Calculations on MgZn2Se2Te (Cmc21) with DFT-PBEsol yield a formation energy of -0.7 eV/atom.
With r2SCAN+rVV10, we obtain for a Zn-for-Al substitution (ZnAl) in NiCu2Al (P4/mmm) (x_Zn = 25%) a N(E) within ~0.4 eV of EF of 0.358 states/eV per atom.
Calculations on AgMnO2 (C2/m) with TM (remark: not the ground state) yield a highest spin magnetic moment among all atomic sites of 3.642 μ_B.
With BEEF-vdW, we obtain for the (100) surface plane of LaPtGa2Al (Imm2) (4.3 Å thick film) a workfunction of 4.1 eV.
With DFT-PBEsol, we obtain for SnSi3C (Imm2) a N(E) within ~0.4 eV of EF of 0.145 states/eV per atom.
With DFT-HSE06, we obtain for a Pb-for-Sn substitution (PbSn) in CaSnS2 (P4/nmm) (on 1 of 8 sublattice sites) a calculated widest DOS gap near the Fermi level EF of 0.859 eV and a calculated HOMO-LUMO energy gap ΔEHL of 0.859 eV.
With DFT-PBEsol, we obtain for a Mo-for-Hf substitution (MoHf) in CrHfAs2 (P-3m1) (on 1 of 8 sublattice sites) a N(E) within ~0.4 eV of EF of 0.488 states/eV per atom, a net spin magnetisation per cell of 0.000 μ_B and a highest spin magnetic moment among all atomic sites of 2.540 μ_B.
Calculations on Cd4HgO5 (C2/m) with DFT-HSE06 (remark: doubtful) yield a calculated E_gap of 0.3 eV.
With r2SCAN+D3(BJ), we obtain for the (010) surface of BeZnS2 (Pmc21) (12.5 Å film) (remark: doubtful: it includes the strain energy of another functional's geometry) a surface energy γ of 0.8 J m⁻².
Calculations on a Rb-for-Fr substitution (RbFr) in FrLiMgTe2 (I-4m2) (on 1 of 5 sublattice sites) with DFT-PBEsol yield a calculated widest DOS gap near the Fermi level EF of 2.271 eV and a calculated HOMO-LUMO energy gap ΔEHL of 2.271 eV.
With BEEF-vdW, we obtain for the (001) surface plane of KTcO3 (P21/m) (19.6 Å thick film) an electron affinity χ of 3.0 eV.
Calculations on Ti2AlC MAX phase (P63/mmc) with DFT (LDA) yield a N(E) within ~0.4 eV of EF of 0.400 states/eV per atom.
Calculations on TiBiSe2 (P-6m2) with SevenNet-l3i5 (machine-learned potential) yield a min. optical phonon freq. at Γ (imag. as negative) of 21.05 cm⁻¹.
Calculations on Ta2NbB6 (P-31m) with DFT-HSE06 yield a N(E) within ~0.4 eV of EF of 0.269 states/eV per atom.
Calculations on an Al-for-Ti substitution (AlTi) in ZrTiSe4 (P2/m) (on 1 of 4 sublattice sites) with r2SCAN+D3(BJ) yield a cell length a of 6.018 angstrom, a lattice constant b of 3.683 angstrom, a lattice parameter c of 6.371 angstrom, a mean distance between the dopant and its 6 nearest neighbours of 2.576 angstrom and a per-atom volume change ΔV/V0 of -0.601 %.
With DFT-PBEsol, we obtain for a Sb-for-Sn substitution (SbSn) (5-fold site) in SrRh2Sn2 (Cmme) (on 1 of 12 sublattice sites) a N(E) within ~0.4 eV of EF of 0.598 states/eV per atom.
Calculations on ZrPdSn (P63/mmc) with r2SCAN+D3(BJ) yield an average volume per atom of 19 Å³/atom. In the lab, ZrPdSn (F-43m) shows a volume of 21.05 Å³/atom (diffraction).
Calculations on a nanosheet of NiCuC4N4 with optB88-vdW yield a highest spin magnetic moment among all atomic sites of 0.591 μ_B.
With PBEsol+D3, we obtain for Li2InGaS4 (I-4) an electron effective mass of 0.31 mₑ.
With DFT-PBEsol, we obtain for La3PdSn3Ge2 (P-62m) a formation energy of -0.8 eV/atom.
Calculations on Na substituting for La in fergusonite LaNbO4 (C2/c) (1 in 4) with DFT-PBEsol yield a cell length a of 7.267 angstrom, a lattice constant b of 11.32 angstrom, a lattice parameter c of 5.122 angstrom, a mean distance between the dopant and its 8 nearest neighbours of 2.544 angstrom and a per-atom volume change ΔV/V0 of -0.555 %.
With vdW-DF3-opt2, we obtain for the (001) surface plane of Pt5Cu6Zn (Immm) (5.7 Å thick film) a calculated E_gap of 0.0 eV.
Calculations on InAl3N2P2 (Pm) with DFT-HSE06 yield a calculated widest DOS gap near the Fermi level EF of 0.782 eV and a calculated HOMO-LUMO energy gap ΔEHL of 0.782 eV.
Calculations on ScInGaCrO6 (R3) with DFT-HSE06 yield an elastic modulus C44 of 93.02 GPa, a highest spin magnetic moment among all atomic sites of 2.612 μ_B, a mixing energy relative to ScIn2CrO6 and ScGa2CrO6 in the R3 structure of 4.182 meV per atom, a Hill-averaged Poisson ratio of 0.306, an aggregate compressional wave velocity VP of 7.570 km s⁻¹ and a transverse wave speed cT in a polycrystalline solid of 4.001 km s⁻¹.